Simulation summary

| compound | space group | case | experimental value | method | remark | result |
|---|---|---|---|---|---|---|
| Ir3AgCu2Al2 | Pmmm | - | - | DFT-r2SCAN | - | volume 14 Å³ per atom |
| W6PtNi | P4/mmm | - | - | MACE-MPA-0 (machine-learned potential) | - | elastic constant C44 97.42 GPa; Poisson's ratio (Hill average) 0.378; longitudinal speed of sound in a polycrystal 4.613 km/s; transverse speed of sound in a polycrystal 2.045 km/s; elastic Debye temperature 277.7 K |
| Nb3S2 | I4/mmm | - | - | DFT-HSE06 | - | density of states within about 0.2 eV of the Fermi level 0.377 states/eV per atom |
| VTi2SiC4 | P3m1 | - | - | PBEsol+DMFT | - | largest lasting moment of a d shell in the paramagnet 0.240 μB; largest instantaneous moment of a d shell 1.690 μB; mass enhancement of the quasiparticles 1.171 |
| ZrRu2N | P4/nmm | - | - | DFT-HSE06 | - | calculated band gap 0.0 eV |
| Si2HCl5 | P21/c | +2.4% uniaxial strain along [001] | - | rVV10 | - | calculated smallest direct gap 4.670 eV |
| Cu3As | Pm-3m | - | - | DFT-HSE06 | doubtful: the cell is unstable against strain in DFT | elastic constant C11 136.2 GPa; elastic constant C12 7.17 GPa; elastic constant C44 -1.79 GPa |
| Al8PAs3Sb4 | C2 | - | - | mBJ+SOC | doubtful | mean electron mass 0.39 electron masses |
| FeCo2Ni2 | R3m | - | - | MACE-MPA-0 (machine-learned potential) | - | energy of formation 0.0 eV per atom |
| CaO2 | I4/mmm | - | a = 3.54, c = 5.91 Å (C11), density = 3.23 g/cm³ | DFT-HSE06 | - | lattice constant a 3.279 Å; lattice constant c 6.848 Å; density 3.251 g/cm³; mean distance to the nearest neighbour 1.801 Å; shortest distance from Ca to its first shell of neighbours 2.434 Å; longest distance from Ca to its first shell of neighbours 2.682 Å |
| KSbF6 | R-3 | on the lattice of KUF6 | - | N12 | - | calculated smallest direct gap 5.251 eV |
| La8Sc2Sb2SeS3 | C2/m | - | - | HISS | - | density of states within about 0.4 eV of the Fermi level 0.533 states/eV per atom |
| BaLa2Ir | R-3m | under biaxial strain of -0.5% in the (0001) plane | - | r²SCAN+SOC | - | density of states within about 0.2 eV of the Fermi level 0.900 states/eV per atom; energy relative to the unstrained cell 0.408 meV/atom; mean in-plane stress, positive in tension -0.304 GPa |
| Co3Pd2 | R-3m | without spin polarization | - | DFT-PBEsol | doubtful | energy relative to the ferromagnetic start 325.6 meV per Co atom |
| SrCaAg2AsP | P-3m1 | under biaxial strain of +3% in the (0001) plane | - | DFT-r2SCAN | - | energy relative to the unstrained cell 20.66 meV/atom; mean in-plane stress, positive in tension 4.615 GPa |
| ScTiPd6 | P4/mmm | - | - | PET-OMat-S (machine-learned potential) | - | shear modulus (Hill average) 72.21 GPa; Young's modulus (Hill average) 187.8 GPa; elastic constant C11 218.3 GPa; elastic constant C12 128.2 GPa; elastic constant C13 124.6 GPa; elastic constant C33 221.1 GPa |
| Ta7Pd6 | R-3m | - | - | DFT-r2SCAN | - | density of states within about 0.4 eV of the Fermi level 0.827 states/eV per atom |
| Sc3Ga | P63/mmc | - | - | DFT-HSE06 | doubtful: it includes the strain energy of another functional's geometry | energy of formation -0.4 eV per atom |
| open-framework Si (Si24) | - | +1.6% strain along [001], no Poisson relaxation | unstrained Si (Cmcm): smallest direct gap = 1.51 eV (single crystal, optical absorption) | r²SCANh | - | calculated smallest direct gap 1.258 eV |
| PdCuZn4 | C2/m | - | - | LDA (VWN) | - | density of states within about 0.2 eV of the Fermi level 0.278 states/eV per atom |
| Mo4CoNi3Si4 | Pm | - | - | MACE-MPA-0 (machine-learned potential) | - | lowest optical phonon at the zone centre (negative if imaginary) 118.7 cm⁻¹ |
| KInBiH | P3m1 | - | - | r²SCAN+D3(BJ) | - | volume 28 Å³ per atom |
| Y4Zn3Ga | R-3m | at p = 3 GPa | - | DFT-r2SCAN | - | lattice constant a 4.971 Å; lattice constant c 24.40 Å; density 5.928 g/cm³; mean distance to the nearest neighbour 3.022 Å; shortest distance from Y to its first shell of neighbours 2.999 Å; longest distance from Y to its first shell of neighbours 3.104 Å |
| CuZnGaSe3 | Cm | - | - | DFT-r2SCAN | - | lattice constant a 6.893 Å; lattice constant b 11.96 Å; lattice constant c 6.875 Å; density 5.414 g/cm³; mean distance to the nearest neighbour 2.390 Å; β of the conventional cell 109.4 ° |
| WFeIr2 | P4/mmm | on the lattice of NbFeIr2 | - | DFT-PBEsol | - | transverse speed of sound in a polycrystal 3.254 km/s; elastic Debye temperature 447.2 K |
| MgS | P3m1 | - | - | DFT-r2SCAN | - | mean electron mass 0.28 electron masses |
| MgV3N | Pm-3m | on the lattice of MgTi3N | - | r²SCAN+SOC | - | density of states within about 0.2 eV of the Fermi level 0.736 states/eV per atom; largest spin moment on one atom 1.326 μB; largest orbital moment on one atom, in size 0.031 μB |
| TaMoN2 | P-6m2 | - | - | DFT-HSE06 | - | energy of formation -0.7 eV per atom |
| 1T-PtS2 | P-3m1 | under biaxial strain of +3% in the (10-10) plane | unstrained PtS2 (P-3m1): volume = 18.26 Å³/atom (diffraction) | HSE06+D3 | - | volume 19 Å³ per atom |
| CaNaAuGeS4 | C2 | - | - | sX-LDA | - | calculated smallest direct gap 2.584 eV |
| BaSrTiRuO6 | F-43m | +4.5% strain along [111], no Poisson relaxation | - | DFT-r2SCAN | - | density of states within about 0.2 eV of the Fermi level 0.230 states/eV per atom; spin polarisation near the Fermi level -100 %; largest spin moment on one atom 1.268 μB; energy relative to the unstrained cell 23.55 meV/atom; uniaxial stress, positive in tension 13.00 GPa |
| Ta2Se3 | P21/m | +0.75% biaxial strain in the (100) plane | - | DFT-HSE06 | - | density of states within about 0.2 eV of the Fermi level 0.295 states/eV per atom; energy relative to the unstrained cell 1.053 meV/atom; mean in-plane stress, positive in tension 1.045 GPa |